## TaNb11, film, in (001) orientation,, about 15 Å thick
vdW-DF3-opt1 results
theoretical E_g: 0.00 eV

## TiV2WSi2 (space group Pm)
DFT-HSE06 results
theoretical E_g: 0.00 eV

## GaB4As5 (space group Imm2), (100) surface, 5.2 Å film
PBEsol+D3(BJ) results
theoretical E_g: 0.00 eV

## MnPtSe2S2 (space group P2/m)
PBEsol+DMFT results
remark: not the ground state
theoretical E_g: 0.41 eV

## MoSSe (space group Pnnm), free-standing 2D crystal, 2 layers
rVV10 results
theoretical E_g: 1.11 eV
experiment: MoSSe (P3m1): optical gap = 1.68 eV (film, 1 layer, photoluminescence)

## Sc4CoSb (space group C2/c)
DFT-HSE06 results
theoretical E_g: 0.00 eV

## Zr2PtGe(0 1 0) surface (space group P2_1/m), 7.8 Å film
HISS results
theoretical E_g: 0.00 eV

## Mg2Zn4SeS4Te (space group Cm)
DFT-r2SCAN results
theoretical E_g: 1.63 eV

## Mg2YCu2Ge2 (space group R-3m), (11-20) surface, 6.3 Å film
DFT-HSE06 results
theoretical E_g: 0.00 eV

## Ru4Al5Ge (space group Cmmm)
r2SCAN-L results
theoretical E_g: 0.00 eV

## AgPb2ClBr4(1 0 0) surface (space group C2/m), 5.9 Å film
HSE12 results
theoretical E_g: 3.37 eV

## AuSn2Sb (space group R-3m), (10-10) surface, 3.6 Å film
DFT-PBEsol results
theoretical E_g: 0.00 eV

## AcGaF6 (space group R-3m), (11-20) surface, 10.7 Å film
DFT-HSE06 results
theoretical E_g: 8.37 eV

## Zr6SiSb2(10-10) surface (space group P-62m), 13.0 Å film
r2SCAN+SOC results
theoretical E_g: 0.00 eV

## Cs2Pb2I3Br3 (space group Pmc2_1)
DFT-PBEsol results
theoretical E_g: 2.49 eV
experiment: Cs2Pb2I3Br3 (alloy, Pnma): band gap = 2.17 eV (film, 295 K, optical absorption)

## AuInSb(11-20) surface (space group P3m1), 12.2 Å film
DFT-r2SCAN results
theoretical E_g: 0.00 eV

## Pb3SeTe2(1 0 0) surface (space group Pmmn), 8.9 Å film
DFT-PBEsol results
theoretical E_g: 0.79 eV

## ZrRh5Al4, film, in (101) orientation,, about 9 Å thick (on the ordered crystal's own axes), with Ga for the outermost Al
HSEsol results
theoretical E_g: 0.00 eV

## ErCoSi2(0 0 1) surface (space group Cmcm), 3.9 Å film
PBEsol+SOC results
theoretical E_g: 0.00 eV

## WCr (space group Imma)
HISS+SOC results
theoretical E_g: 0.00 eV

## InAl2(11-20) surface (space group P-3m1), 6.0 Å film
DFT-PBEsol results
theoretical E_g: 0.00 eV

## V2AuS4 (space group Imm2)
r2SCAN+SOC results
theoretical E_g: 0.00 eV

## Pd3Se(1 0 0) surface (space group Cmcm), 7.7 Å film
DFT-HSE06 results
theoretical E_g: 0.00 eV

## Pt2Ni3(1 1 0) surface (space group I4/mmm), 5.7 Å film
HSEsol results
theoretical E_g: 0.00 eV